Calculated properties

We ran r2SCAN+U on the nickel cobalt aluminum oxide NiCoAl2O6 in R3, No. 146 and found that its energy of formation is -2.18 eV/atom.
When the niobium manganese boride NbMn2B4 in Immm, No. 71 is calculated with DFT (r2SCAN), the energy of formation is -0.60 eV/atom.
When the lead iron fluoride PbFeF7 in Cmcm, No. 63 is calculated with r2SCAN+U, the energy of formation is -2.28 eV/atom.
Experimentally, AgSbS2 (phase not stated) has a formation enthalpy of -103 kJ/mol (298 K, EMF). When α-AgSbS2 in C2/c, No. 15 is calculated with r2SCAN+D4, the energy of formation is -0.27 eV/atom.
We ran DFT (r2SCAN) on the barium magnesium phosphide BaMg5P4 in P-3m1, No. 164 and found that its energy of formation is -0.95 eV/atom.
When Lu4BiO4I in Cmmm, No. 65 is calculated with optB86b-vdW, the energy of formation is -2.82 eV/atom.
We ran DFT (r2SCAN) on GdTa4Os5 in P2/m and found that its energy of formation is -0.28 eV/atom.
We ran DFT (r2SCAN) on cubic Laves phase LuCo2 and found that its energy of formation is -0.20 eV/atom.
We ran r2SCAN+rVV10 on the cesium strontium bromide CsSr2Br5 in I4/mcm, No. 140 and found that its energy of formation is -2.35 eV/atom.
We ran r2SCAN+rVV10 on PaNS in P213 (no spin) and found that its energy of formation is -2.01 eV/atom.
When the beryllium chromium sulfide BeCr2S4 in Imma, No. 74 is calculated with DFT (r2SCAN), the energy of formation is -1.05 eV/atom.
We ran r2SCAN+D4 on GaTeI7 in Cm, No. 8 and found that its energy of formation is -0.29 eV/atom.
Experiment gives KNbO3 (orthorhombic perovskite, Amm2) a formation enthalpy of -1336 kJ/mol (powder, 298 K, oxide melt solution calorimetry with thermochemical cycle). When rhombohedral perovskite KNbO3 is calculated with DFT (r2SCAN), the energy of formation is -2.78 eV/atom.
We ran DFT-PBE on Na2H(OH) in Pnma, No. 62 and found that its energy of formation is -0.85 eV/atom.
Experimentally, BeH2 (phase not stated) has a formation enthalpy of -4.6 kcal/mol (298.15 K). When the beryllium hydride BeH2 in I-42d, No. 122 is calculated with DFT (r2SCAN), the energy of formation is -0.09 eV/atom.
We ran hybrid DFT (HSE06) on RbSn2IF4 in Amm2 and found that its energy of formation is -2.12 eV/atom.
We ran r2SCAN+U on Fe5Te2O12 in P-1, No. 2 and found that its energy of formation is -1.44 eV/atom.
We ran DFT (r2SCAN) on CePd6Bi intermetallic in I4mm, No. 107 and found that its energy of formation is -0.53 eV/atom.
When ZnInBS4 in I-4, No. 82 is calculated with r2SCANh, the energy of formation is -0.74 eV/atom.
When KTl2AsCl6 in C2/m, No. 12 is calculated with r2SCAN+rVV10, the energy of formation is -1.28 eV/atom.
We ran DFT (r2SCAN) on the lithium hafnium nitride Li3Hf3N5 in R3m, No. 160 and found that its energy of formation is -1.52 eV/atom.
When ScRh3B in Pm-3m is calculated with DFT (r2SCAN), the energy of formation is -0.80 eV/atom.
We ran r2SCAN+U on the cesium iron oxide Cs4Fe5O10 in C2, No. 5 and found that its energy of formation is -1.65 eV/atom.
When CuFe5O8 in R-3m is calculated with DFT (r2SCAN), the energy of formation is -1.52 eV/atom.
We ran r2SCAN+rVV10 on the thallium cadmium tin telluride Tl2CdSnTe4 in I-42m, No. 121 and found that its energy of formation is -0.38 eV/atom.
When (POCl3)2(Cl2) in P-1 is calculated with PBE+D3, the energy of formation is -0.99 eV/atom.
We ran r2SCAN+D4 on the yttrium molybdenum bromide YMoBr6 in P321, No. 150 and found that its energy of formation is -1.42 eV/atom.
We ran r2SCAN+rVV10 on the palladium chloride Pd5Cl14 in C2/m, No. 12 and found that its energy of formation is -0.61 eV/atom.
We ran r2SCAN+U on the lithium nickel cobalt oxide Li2Ni3Co2O8 in P-1, No. 2 and found that its energy of formation is -1.34 eV/atom.
When La2BrCl2 in C2/m, No. 12 is calculated with r2SCAN+rVV10, the energy of formation is -2.12 eV/atom.
When SnRuS in Pmn21 is calculated with DFT (r2SCAN), the energy of formation is -0.40 eV/atom.
When the thallium copper oxide Tl2Cu2O3 in C2/m, No. 12 is calculated with r2SCAN+rVV10, the energy of formation is -0.72 eV/atom.